As measured, unstrained ZnO (hexagonal) has a band gap of 3.2 eV (300 K, direct).
Task: estimate the DD-r2SCANH result for rock-salt ZnO in Fm-3m (-0.75% uniaxial strain along [001]).
Answer: calculated band-gap energy 3.17 eV

Q: What does DFT-LDA give for ordered In0.5Ga0.5P in Cmmm?
A: The mean atomic volume is 23.5 Å3/atom.

Q: What does PET-MAD-S 1.6 (machine-learned potential) give for ordered Sn0.25Si0.75 in P-4m2 (-1.5% uniaxial strain along [100])?
A: The mean atomic volume is 23.3 Å3/atom.

Q: What does DFT (PBEsol) give for MnCa2O3 in P-3m1 (remark: without LO-TO splitting)?
A: The highest phonon wavenumber at q = 0 (without LO–TO splitting) is 501 cm^-1.

Q: What does HSE06 hybrid DFT give for Cu4ZrMg3 in Im-3m (remark: doubtful: it includes the strain energy of another functional's geometry)?
A: The formation energy per atom is 0.02 eV/atom.

Q: What does rVV10 give for Pt3TiS6Se2 in P3m1?
A: The formation energy per atom is -0.66 eV/atom.

When Zn3Au (Pm-3n) is measured, the volume is 15.43 Å³/atom (diffraction).
Q: What does r2SCAN+SOC give for Zn3Au in P6_3/mmc?
A: The mean atomic volume is 14.7 Å3/atom.

Q: What does HSEsol give for GaYCu2Se4 in I-42m (on the lattice of Cu2InGaSe4)?
A: The calculated smallest direct gap is 2.219 eV.

Q: What does DFT (PBEsol) give for TiVGe in I4/mmm?
A: The mean atomic volume is 14.6 Å3/atom.

Q: What does rMGGAC give for Ca2Au3Si in R-3m (on the lattice of Ca2Pd3Si)?
A: The near-Fermi-level density of states (DOS, window half-width ≈ 0.2 eV) is 0.352 states/eV per atom.

Q: What does DFT (PBEsol) give for AuAsO2 in P2_1/m?
A: The unit-cell parameter a is 6.118 Å, the b-axis lattice constant is 3.061 Å, the c is 6.648 Å, the density is 8.719 g/cm3, the avg. NN distance rNN is 1.919 Å and the β (conventional cell) is 111.6 degrees.

Q: What does DFT-LDA give for BiAlO4 in Cmmm?
A: The mean atomic volume is 11.0 Å3/atom.

Q: What does DFT-LDA give for La2Ge2Se in R-3m (at 6 GPa)?
A: The near-Fermi-level density of states (DOS, window half-width ≈ 0.2 eV) is 0.335 states/eV per atom.

Q: What does r2SCAN meta-GGA give for W2Si3C5 in P3m1?
A: The unit-cell parameter a is 3.093 Å, the c is 13.72 Å, the density is 7.482 g/cm3 and the avg. NN distance rNN is 1.920 Å.

Q: What does HSE06@PBE give for AuCl in I4_1/amd (-1.5% biaxial strain in the (001) plane)?
A: The calculated smallest direct gap is 2.218 eV.

Q: What does DFT (PBEsol) give for AgAuTi4 in P4/mmm?
A: The stiffness matrix element C33 is 166.7 GPa, the stiffness matrix element C44 is 88.72 GPa, the Poisson's ratio from the Hill-averaged bulk and shear moduli is 0.333, the vL (polycrystal) is 4.973 km/s, the vt (polycrystal) is 2.491 km/s and the Debye temperature from elastic constants is 326.1 K.

Q: What does r2SCAN meta-GGA give for B2Al5As4Sb3 in R3m?
A: The formation energy per atom is -0.11 eV/atom.

Q: What does r2SCAN meta-GGA give for HgBeS2 in P-4m2?
A: The CBM effective mass is 0.19 m_0.

Q: What does DFT (PBEsol) give for Na2KP in Pmmn (-0.75% biaxial strain in the (001) plane)?
A: The strain-induced change in total energy is 0.315 meV per atom and the mean in-plane stress σ∥ (positive = tensile) is -0.245 GPa.

Task: estimate the SG4 result for Cu3ScMg2 in P4/mmm (on the lattice of Mg2ScPd3).
Answer: minimum optical phonon frequency ω_min at the Γ point (imaginary modes negative) 89.72 cm^-1

Task: estimate the r2SCAN meta-GGA result for Al3B3P4As2 in P3m1.
Answer: vt (polycrystal) 4.718 km/s and Debye temperature from elastic constants 608.3 K

As measured, Al2MgO4 (Fd-3m) has a thermal conductivity of 0.15 W/(cm K), or 15 W/(m K) (spinel, single crystal, 298 K).
Task: estimate the PET-OMAD-S (machine-learned potential) result for Al2MgO4 spinel in Fd-3m.
Answer: lattice thermal conductivity at room temperature, averaged over x, y and z 30.40 W m-1 K-1 and average lattice thermal conductivity of the isotopically pure crystal at room temperature 30.80 W m-1 K-1

Q: What does HSE06 hybrid DFT give for InTl3Ba4Sb4 in Cm?
A: The calculated band-gap energy is 0.91 eV.

Q: What does DFT (PBEsol) give for TlLaSe2 in R-3m?
A: The compression modulus is 40 GPa.